{"compound": "UGe₃", "space_group": "Pm3̄m, #221", "experimental value": "volume 18.60 Å³/atom (diffraction)", "method": "hybrid DFT (HSE06)", "volume [Å³/atom]": 18.0}
{"compound": "TiVN₂", "space_group": "R3̄m, #166", "system": "ε_biax = -2.25% in the (0001) plane", "method": "DFT (r2SCAN)", "volume [Å³/atom]": 8.8}
{"compound": "Pt2NiSn", "space_group": "P4/mmm", "method": "hybrid DFT (HSE06)", "volume [Å³/atom]": 15.0}
{"compound": "Hf2Fe2Zn", "space_group": "Immm", "method": "vdW-DF-cx", "volume [Å³/atom]": 15.2}